First-principles data

Q: What does PET-MAD-S 1.6 (machine-learned potential) give for TaWMo (space group Fmm2, no. 42)?
A: The volume is 16.5 Å³ per atom.

Q: What does MACE-MPA-0+D3(BJ) (machine-learned potential) give for sinoite (Si2N2O)?
A: The volume is 11.9 Å³ per atom.
In experiments on it, the volume is 11.82 Å³/atom (diffraction).

Q: What does rigid-ion Morse (force field) give for Li2ZnSiGeO6 (space group P2, no. 3)?
A: The volume is 13.7 Å³ per atom.

Q: What does PBE+D3(BJ) give for WSeS (space group Cm)?
A: The volume is 18.7 Å³ per atom.

Task: estimate the optB88-vdW result for GeSe2 (space group Ibam, no. 72).
Answer: volume 29.4 Å³ per atom

Q: What does PET-OMat-S (machine-learned potential) give for InAlPSb (space group P3m1, no. 156)?
A: The volume is 28.2 Å³ per atom.

Task: estimate the PET-OMAD-S (machine-learned potential) result for Pb3SiGe4 (space group P-43m).
Answer: volume 28.7 Å³ per atom

Task: estimate the PBEsol result for Cu3Rh (space group Pm-3m, no. 221).
Answer: volume 12.0 Å³ per atom

Q: What does PBEsol give for WMoSi4 (space group Imma, no. 74)?
A: The volume is 13.3 Å³ per atom.

Task: estimate the r2SCAN result for YTaC2 (space group R-3m, no. 166).
Answer: volume 13.2 Å³ per atom

Q: What does PBEsol give for Zn2SO (space group Cm)?
A: The volume is 15.1 Å³ per atom.

Q: What does PBE+D3(BJ) give for BiI3 (space group P-31m, no. 162)?
A: The volume is 42.3 Å³ per atom.
Measurements on BiI3 (R-3) find a volume of 42.23 Å³/atom (diffraction).

Task: estimate the r2SCAN result for HfCoNiSi2 (space group P4/nmm, no. 129).
Answer: volume 13.2 Å³ per atom

Q: What does PET-OMAD-S (machine-learned potential) give for cubic GeTe?
A: The volume is 25.6 Å³ per atom.
When GeTe (Fm-3m) is measured, the volume is 26.81 Å³/atom (diffraction).

Task: estimate the LDA result for BiSbTe3 (space group P2/m, no. 10).
Answer: volume 32.8 Å³ per atom

Q: What does PBE give for Al2PAs (space group R-3m, no. 166)?
A: The volume is 17.4 Å³ per atom.

Q: What does PET-MAD-S 1.6 (machine-learned potential) give for Cd2ZnHgSe4 (space group Pc, no. 7)?
A: The volume is 27.4 Å³ per atom.

Q: What does PET-OMAD-S+D3(BJ) (machine-learned potential) give for α-BeCl2 (space group Ibam)?
A: The volume is 20.7 Å³ per atom.
Experiment gives it a volume of 22.58 Å³/atom (diffraction).

Task: estimate the r2SCAN result for antifluorite Mg2Ge (space group Fm-3m, no. 225).
Answer: volume 21.5 Å³ per atom

Q: What does PBE give for Ni3O4 (space group Fd-3m)?
A: The volume is 9.6 Å³ per atom.

Task: estimate the PET-OMAD-S (machine-learned potential) result for Pb5S3Se2 (space group R-3m, no. 166).
Answer: volume 26.8 Å³ per atom

Q: What does r2SCAN give for ThRhGa (space group P-62m, no. 189)?
A: The volume is 20.3 Å³ per atom.

Task: estimate the r²SCAN+D3(BJ) result for SnO2 (space group P63mc, no. 186).
Answer: volume 12.9 Å³ per atom
Measurements on SnO2 (P42/mnm) find a volume of 11.91 Å³/atom (diffraction).

Q: What does PBE give for BaSrCd2 (space group Fm-3m, no. 225)?
A: The volume is 36.3 Å³ per atom.

Q: What does PBEsol give for Pd2GeSi (space group P21, no. 4)?
A: The volume is 14.9 Å³ per atom.

Q: What does r2SCAN give for YScAl2N4 (space group Pmmm, no. 47)?
A: The volume is 11.0 Å³ per atom.

Q: What does PBE give for MnV3Fe4Co4Si4 (space group P-43m, no. 215)?
A: The volume is 11.2 Å³ per atom.

Task: estimate the GFN1-xTB (tight binding) result for TaWMo2S5Se3 (space group Pm, no. 6).
Answer: volume 17.8 Å³ per atom

Q: What does MACE-MPA-0 (machine-learned potential) give for β-CsCl?
A: The volume is 43.7 Å³ per atom.
When it is measured, the volume is 43.24 Å³/atom (diffraction).

Q: What does PBE give for HgZn3S2Se2 (space group P1)?
A: The volume is 23.4 Å³ per atom.

Task: estimate the PBE result for NaCu4S3O (space group P3m1).
Answer: volume 16.1 Å³ per atom

Task: estimate the PBE result for InAlPAs (space group R3m, no. 160).
Answer: volume 24.9 Å³ per atom